Computed values

CaBa3Te4 [P4/mmm]
functional: PET-OMAD-S+D3(BJ) (machine-learned potential)
Hill shear modulus: 18.97 GPa
Young's modulus (Voigt–Reuss–Hill average): 48.56 GPa
elastic stiffness constant C11: 61.39 GPa
elastic stiffness constant C12: 41.38 GPa
elastic stiffness constant C13: 7.85 GPa
elastic stiffness constant C33: 94.41 GPa

ScBa2O3F [P4/nmm], -0.8% uniaxial deformation along [001]
functional: HSE06
atomic volume: 17 Å³/atom

Ti5HfN6 [P-6m2]
functional: r2SCAN
formation enthalpy: -1.8 eV per atom

InGa2AlP4 [P-4m2], +1% biaxial strain in the (001) plane, other dimensions held
functional: revM06
theoretical smallest valence-to-conduction band gap at the same k-point: 3.398 eV

GaInO3 II
functional: GW (G₀W₀@PBE)
theoretical smallest valence-to-conduction band gap at the same k-point: 3.123 eV
observed: GaInO3 (β-Ga2O3 type, C2/m): band gap = 3.3 eV (approximate)

In5NP4 [Imm2]
functional: PET-MAD-S 1.6 (machine-learned potential)
remark: without LO-TO splitting
highest optical phonon frequency at Γ: 501 1/cm

Mg5SSe4 [Immm]
functional: PBEsol+D3(BJ)
hole eff. mass (directional harmonic avg.): 0.572 m_0

B2NAs [I-42d]
functional: HSE06
theoretical smallest valence-to-conduction band gap at the same k-point: 3.055 eV

Nb2WTaS8 [P3m1]
functional: SCAN+rVV10
atomic volume: 19 Å³/atom

SnMgN2 [I-42d]
functional: PBEsol
CBM effective mass: 0.13 m_0

ScGaAl2N4 [Pmm2], +2% biaxial strain in the (001) plane
functional: PBEsol
remark: without LO-TO splitting
highest optical phonon frequency at Γ: 694 1/cm

Ag2SrS2 [I41/amd], +2% uniaxial deformation along [110]
functional: PET-OMat-S (machine-learned potential)
atomic volume: 25 Å³/atom

La3As2Bi [P-3m1]
functional: SCAN
formation enthalpy: -1.6 eV per atom

ZrCu2P2 [P-3m1]
functional: HSE06
DOS within ~0.2 eV of EF: 0.087 states/eV per atom

Ag4NiZn3 [P4/mmm]
functional: r2SCAN
atomic volume: 15 Å³/atom

SnPdAu2 [I-4m2]
functional: PBEsol
atomic volume: 17 Å³/atom

CuBiW2O8 [P1], -1% biaxial strain in the (001) plane
functional: r2SCAN
static dielectric constant κ: 45

Mg2Ge [P4/nmm]
functional: AM05
remark: doubtful: it includes the strain energy of another functional's geometry
energy relative to the Fm-3m phase: 54.23 meV per atom

Zn3Hg2S2Te3 [Imm2], +1% uniaxial deformation along [100]
functional: HSE06
atomic volume: 28 Å³/atom

SiP [P-3m1]
functional: HSE06
theoretical Eg: 1.1 eV
observed: SiP (Cmc21): band gap = 1.71 eV

Rb3AuI2 [Immm]
functional: PBEsol
hole eff. mass (directional harmonic avg.): 3.323 m_0
Hill shear modulus: 5.17 GPa
Young's modulus (Voigt–Reuss–Hill average): 13.39 GPa
polycrystalline Poisson's ratio ν (Hill average): 0.295
longitudinal acoustic velocity (polycrystalline average): 2.046 km/s

PdP2O6 [Pmna], +1.5% uniaxial deformation along [100]
functional: r²SCANh
theoretical Eg: 3.3 eV

YLaMg [I4mm], sheared by +1.12% between the [110] and [001] axes
functional: rVV10
DOS within ~0.4 eV of EF: 1.243 states/eV per atom

In2SrI4 [C2/m], under 4 GPa
functional: DD-r²SCANH+SOC
theoretical smallest valence-to-conduction band gap at the same k-point: 2.504 eV

TlMgAs [P4/nmm], with the lattice vectors of MgTlSb
functional: HSE06
theoretical Eg: 0.2 eV

MgC2 [P6/mmm], on the lattice of MgB2
functional: vdW-DF3-opt2
DOS within ~0.2 eV of EF: 0.435 states/eV per atom
mean carrier speed at the Fermi energy: 7.423 10⁵ m/s

Sr2Sc3InO8 [Cm]
functional: B3LYP
remark: without LO-TO splitting
highest optical phonon frequency at Γ: 649 1/cm

Ti3W [Cmmm]
functional: HSE06
DOS within ~0.2 eV of EF: 1.271 states/eV per atom
mean carrier speed at the Fermi energy: 2.850 10⁵ m/s

SnAu2Ti [P4/mmm]
functional: LDA
theoretical Eg: 0.0 eV

FeAl2Si [P63/mmc]
functional: PBEsol+DMFT
theoretical Eg: 0.0 eV

MoCs2OBr5 [I4mm], biaxially strained by +1.5% in the (001) plane
functional: r2SCAN
remark: without LO-TO splitting
highest optical phonon frequency at Γ: 980 1/cm

CdPb2S2Se [Cm], biaxially strained by +1% in the (001) plane
functional: PBEsol
remark: without LO-TO splitting
highest optical phonon frequency at Γ: 251 1/cm